BaNbO3 (Pm-3m): calculated and measured properties

Volume
- calculated, LDA: 13.22 Å³/atom
- calculated, SevenNet-0 (machine-learned potential): 14.35 Å³/atom
- measured: 13.18 Å³/atom (diffraction)

Lattice constant a
- calculated, LDA: 4.043 Å
- measured: 4.093 Å (perovskite, second of two samples, powder diffraction)
- measured: 4.085 Å (perovskite, first of two samples, powder diffraction)
- measured: 4.039 Å (diffraction)